Calculated properties

Calculations on cubic Laves phase ZrCo2 (+1% biaxial strain in the (001) plane) with PBEsol yield a volume of 13.3 A^3/atom. Measurements on unstrained ZrCo2 (Fd-3m) find a volume of 13.89 Å³/atom (diffraction).
Calculations on Hf2Pd2SiGe3 (space group Amm2) with PET-OMat-S (machine-learned potential) yield a lowest Γ-point phonon frequency excluding acoustic modes (imaginary reported as negative) of 31.13 cm⁻¹.
Calculations on Nb2NiBi (space group P21/m, no. 11) with r2SCAN yield a shortest Ni–neighbor distance in the first coordination shell of 2.571 angstrom and a distance from nickel to the furthest atom in its first coordination sphere of 2.649 angstrom.
Calculations on C2H6Mg (space group P21/c, no. 14) (on the lattice of C2H6Zn) with DD-RSH-CAM yield a calculated direct band gap of 5.282 eV.
Calculations on Co3Pt2 (space group P-3m1, no. 164) (on the lattice of Co3Ni2) with BEEF-vdW yield a calculated electronic band gap of 0.00 eV.
Calculations on Rh2Al2Sn (space group P-3m1) with PBEsol yield a compression modulus of 157 GPa.
With WC, we obtain for Sr2Ca2Bi2Se (space group I4/mmm) (at 4 GPa) a calculated electronic band gap of 0.49 eV.
Calculations on B11 TiAg (space group P4/nmm, no. 129) with PET-OMAD-S (machine-learned potential) yield a volume of 16.5 A^3/atom. In the lab, TiAg (P4/mmm) shows a volume of 17.17 Å³/atom (diffraction).
With PBEsol, we obtain for CaSnSb2 (space group I-42d, no. 122) a density of 4.742 g cm⁻³, a mean nearest-neighbor separation of 2.869 angstrom, a unit-cell parameter a of 7.596 angstrom and an average Ca-site bond length (4 nearest neighbors) of 3.134 angstrom.
Calculations on HfV3O6 (space group R-3) (-1.6% biaxial strain in the (0001) plane) with HSE06 yield a volume of 11.5 A^3/atom.
With MS-PBEl, we obtain for MgCdZn4Se6 (space group P3m1, no. 156) a calculated direct band gap of 1.317 eV.
With HSE06, we obtain for CoNi12Au3 (space group P4/mmm, no. 123) (on the lattice of CoNi12Cu3) (remark: doubtful: the cell isn't fully relaxed) a magnetization M of 0.75 μ_B/atom.
With SevenNet-0 (machine-learned potential), we obtain for Cd3Zn3S2Se4 (space group P3m1, no. 156) (remark: without LO-TO splitting) a highest Γ-point phonon frequency of 268 cm⁻¹.
Calculations on alpha-tin monoselenide (space group Pnma, no. 62) (+1.12% shear strain between [010] and [001]) with HSE06 yield a calculated electronic band gap of 1.11 eV. As measured, unstrained SnSe (Pnma) has a band gap of 0.9 eV (approximate).
Calculations on triniobium aluminide (Nb3Al) (space group P4/mmm, no. 123) with r2SCAN yield a density of states within about 0.2 eV of the Fermi energy of 0.641 states/eV per atom.
Calculations on LiTmS2 (space group R-3m, no. 166) with PET-OMat-S (machine-learned potential) yield a single-crystal elastic constant C44 of 18.77 GPa, a Poisson's ratio (Voigt–Reuss–Hill average) of 0.255, a speed of sound (longitudinal, polycrystalline) of 4.208 km/s, a polycrystalline transverse sound velocity of 2.413 km/s and an elastic Debye temperature θ_D of 295.0 K.